{"compound": "NaLiSi2", "space_group": "#44", "system": "pressure: 3 GPa", "method": "DFT-PBE", "mean atomic volume [A^3/atom]": 22.5}
{"compound": "CrP2 (chromium diphosphide)", "space_group": "#191", "method": "PET-OMat-S (machine-learned potential)", "remark": "not the ground state", "mean atomic volume [A^3/atom]": 13.3}
{"compound": "Cd4TeSe2S", "space_group": "P-42m", "method": "PET-OMat-S+D3(BJ) (machine-learned potential)", "mean atomic volume [A^3/atom]": 29.2}
{"compound": "Mg3Cd3Sb4", "space_group": "#111", "system": "pressure: 6 GPa", "method": "CHGNet 0.3.0 (machine-learned potential)", "mean atomic volume [A^3/atom]": 27.4}
{"compound": "TaMo3S8", "space_group": "#44", "method": "PBE+D3(BJ)", "mean atomic volume [A^3/atom]": 17.6}
{"compound": "Sc3LaB", "space_group": "Pm-3m", "method": "MACE-MPA-0 (machine-learned potential)", "mean atomic volume [A^3/atom]": 22.6}
{"compound": "CuAlO2 (copper aluminum dioxide)", "space_group": "#123", "method": "DFT (LDA)", "mean atomic volume [A^3/atom]": 10.0, "observed": "CuAlO2 (R-3m): volume 10.04 Å³/atom (diffraction)"}
{"compound": "In2AlGaSb3As", "space_group": "#8", "method": "DFT-r2SCAN", "mean atomic volume [A^3/atom]": 30.3}
{"compound": "B2 TiCo", "space_group": "#221", "method": "vdW-DF-cx", "mean atomic volume [A^3/atom]": 12.7}
{"compound": "L11 CuPt", "space_group": "#166", "method": "PET-OMat-S (machine-learned potential)", "mean atomic volume [A^3/atom]": 13.9}
{"compound": "Ga2CS", "space_group": "R3m", "system": "+2% uniaxial strain along [0001]", "method": "r²SCAN+D3(BJ)", "mean atomic volume [A^3/atom]": 16.3}
{"compound": "Sn2Si2CGe3", "space_group": "R3m", "system": "at 2 GPa", "method": "DFT-PBEsol", "mean atomic volume [A^3/atom]": 21.2}
{"compound": "In2Ga3P5", "space_group": "#160", "system": "-0.75% (0001) biaxial strain", "method": "PET-OMat-S (machine-learned potential)", "mean atomic volume [A^3/atom]": 22.8}
{"compound": "NaHTa2O6", "space_group": "R3", "method": "SevenNet-l3i5 (machine-learned potential)", "mean atomic volume [A^3/atom]": 12.8}
{"compound": "NaO3I", "space_group": "#198", "method": "DFT-PBEsol", "mean atomic volume [A^3/atom]": 15.6, "observed": "NaO3I (Pna21): volume 14.94 Å³/atom (diffraction)"}
{"compound": "PbZnTe2", "space_group": "I4/mcm", "system": "at 8 GPa", "method": "CHGNet 0.3.0 (machine-learned potential)", "mean atomic volume [A^3/atom]": 25.5}
{"compound": "Sn4S3Se5", "space_group": "#8", "method": "PBE+D3(BJ)", "mean atomic volume [A^3/atom]": 24.5}
{"compound": "WS2 (tungsten(IV) sulfide)", "space_group": "#136", "method": "DFT-r2SCAN", "mean atomic volume [A^3/atom]": 18.4, "observed": "WS2 (R3m): volume 17.74 Å³/atom (diffraction)"}
{"compound": "NaNbO3", "space_group": "R3m", "system": "+1.5% biaxial strain in the (0001) plane", "method": "DFT-PBE", "mean atomic volume [A^3/atom]": 13.0, "observed": "unstrained NaNbO3 (Pbcm): volume 11.89 Å³/atom (diffraction)"}
{"compound": "rocksalt technetium mononitride", "method": "PET-MAD-S 1.6 (machine-learned potential)", "mean atomic volume [A^3/atom]": 9.8}
{"compound": "BaSrHf2O6", "space_group": "#123", "system": "pressure: 12 GPa", "method": "CHGNet 0.3.0 (machine-learned potential)", "mean atomic volume [A^3/atom]": 13.6}
{"compound": "Al5P3Sb2", "space_group": "#160", "method": "PET-OMat-S (machine-learned potential)", "mean atomic volume [A^3/atom]": 24.3}
{"compound": "InBi3Te3", "space_group": "R3m", "system": "+1% biaxial strain in the (0001) plane", "method": "optB88-vdW", "mean atomic volume [A^3/atom]": 35.5}
{"compound": "LaCo2As2", "space_group": "#139", "system": "+1.5% (001) biaxial strain", "method": "DFT-PBEsol", "mean atomic volume [A^3/atom]": 16.8, "observed": "unstrained LaCo2As2 (I4/mmm): volume 17.21 Å³/atom (298 K, diffraction)"}